First-principles data

With PET-OMAD-S (machine-learned potential), we obtain for ordered Sn0.2Si0.8C (space group I-4m2, #119) a single-crystal elastic constant C44 of 176.7 GPa, a ν_VRH of 0.199, a theoretical Vickers hardness (H_v, empirical model) of 22.27 GPa, an aggregate compressional wave velocity V_P of 9.590 km s⁻¹, a polycrystalline transverse sound velocity of 5.879 km s⁻¹ and a Θ_D (elastic) of 860.3 K.
Calculations on Sn4Ge3Pb3 (space group Imm2, #44) with GGA-PBE yield a theoretical density of 6.281 g/cm3, an average nearest-neighbor distance of 2.779 Å, a unit cell dimension a of 4.575 Å, a cell length b of 4.595 Å, a unit cell dimension c of 33.06 Å and an average distance from the Pb site to its 4 nearest neighbors of 2.888 Å.
With PET-OMat-S+D3(BJ) (machine-learned potential), we obtain for bismuthinite (bismuth(III) sulfide) (space group Pnma, #62) ((001) in-plane biaxial strain of +1.2%) an E_strain of 1.941 meV/atom and an average of the two in-plane principal stresses (tension taken as positive) of 0.992 GPa.
Calculations on VSiC2 (space group P-4m2) with rVV10 (remark: doubtful: it includes the strain energy of another functional's geometry) yield an E_form of 0.14 eV atom⁻¹.
With GGA-PBEsol, we obtain for layered hexagonal aluminum nitride (space group P63/mmc, #194) ((10-10) in-plane biaxial strain of +1.5%) (remark: without LO-TO splitting) an ω_max(Γ) of 691 cm^-1. In the lab, AlN (F-43m) shows a highest zone-centre phonon of 646 cm⁻¹ (film, infrared spectroscopic ellipsometry).
With GGA-PBEsol, we obtain for SnInAg9Au (space group P4mm, #99) (+1% strain applied along the [001] axis) a cell volume per atom of 17.5 Å3/atom.
With vdW-DF-C09, we obtain for NbInC2 (space group P63mc, #186) a direction-averaged hole mass m_h (harmonic mean) of 0.680 m_0.
With GGA-PBEsol, we obtain for Nb2TiN3 (space group C2/m, #12) ((001) in-plane biaxial strain of +0.5%) a density of states within about 0.4 eV of the Fermi energy of 0.441 states/eV per atom, an E_strain of 0.912 meV/atom and an average of the two in-plane principal stresses (tension taken as positive) of 2.817 GPa.
With GW (G0W0 from PBE), we obtain for ordered In0.5Al0.5N (space group P4/mmm, #123) a calculated minimum direct band gap of 3.150 eV. Experiment gives In0.5Al0.5N (alloy, wurtzite, P63mc) an optical gap of 2.56 eV (film, sputtered on sapphire, degenerate n-type 10^20-10^21 cm-3, Burstein-Moss shifted).
With r2SCAN meta-GGA, we obtain for CoMoSi (space group F-43m, #216) (remark: without LO-TO splitting) an ω_max(Γ) of 323 cm^-1.
With GFN1-xTB (tight binding), we obtain for ordered Zr0.5Ti1.5VN3 (space group Pmm2, #25) ((001) in-plane biaxial strain of +0.8%) an E_strain of 1.901 meV/atom and an average of the two in-plane principal stresses (tension taken as positive) of 3.773 GPa.
Calculations on MoTaV2S8 (space group P-6m2, #187) (biaxially strained by +2.25% in the (0001) plane, cell otherwise fixed) with PBE+D3(BJ) yield a net spin moment of 0.16 μ_B/atom.
Calculations on Co2Mn3O5 (space group R-3m, #166) with GGA-PBE yield a density of states within about 0.2 eV of the Fermi energy of 0.931 states/eV per atom, a spin polarisation near the Fermi level of -23.39 % and a maximum local spin moment of 4.202 μ_B.
Calculations on SnSi5C6 (space group C2, #5) with GFN1-xTB (tight binding) yield a cell volume per atom of 11.5 Å3/atom.
With GGA-PBEsol, we obtain for SnSi5 (space group P3m1) (+2.4% biaxial strain in the (0001) plane) a lowest zone-centre optic mode frequency (negative when imaginary) of 62.72 cm^-1.
Calculations on ordered Sc0.5In0.5N (space group I41/amd, #141) with PET-MAD-S 1.6+D3(BJ) (machine-learned potential) yield an E_form of -1.13 eV atom⁻¹.